crystal; symmetry; case; functional; remark; mean atomic volume [Å³/atom]; lab value
tetragonal BaSrCl4; #123; -; DFT (r2SCAN); -; 30.7; -
trigonal Co3Pd2Fe3; #156; -; DFT-PBEsol; -; 12.0; -
rhombohedral Al6N5As; #146; -1% biaxial strain parallel to (0001); SevenNet-l3i5 (machine-learned potential); -; 12.1; -
cubic Ga4As3Bi; #215; -; DFT-PBEsol; -; 25.0; -
rhombohedral NaIF6; #166; -; DFT (r2SCAN); -; 16.8; -
cubic TiIrCoCu; #216; -; DFT (LDA); -; 12.4; -
monoclinic Nb2WSiGe5; #5; -; hybrid DFT (HSE06); -; 15.3; -
cubic Nb4Mn4Ni4Al3Ga; #215; -; TM; doubtful: the cell isn't fully relaxed; 13.1; -
tetragonal EuCu2Si2; #139; pressurized to 16 GPa; MACE-MPA-0 (machine-learned potential); -; 14.9; -
orthorhombic CaB2O4; #66; -; DFT-PBEsol; -; 9.6; CaB2O4 (Pccn): volume 10.35 Å³/atom (diffraction)
tetragonal Yb2PdPtSb2; #115; -; mBEEF; -; 22.9; -
WAu3; Pmmn; +0.75% uniaxial strain along [010]; PET-OMat-S (machine-learned potential); -; 17.3; -
VNO2F6; Cmmm; at 1 GPa; HSE06+D3; -; 12.3; -
monoclinic Mn2Au4Cu3; #12; -; hybrid DFT (HSE06); -; 15.5; -
orthorhombic TaSiCSn; #25; -; DFT (r2SCAN); -; 17.3; -
rhombohedral La4Ga3; #148; -; DFT-PBEsol; -; 26.3; -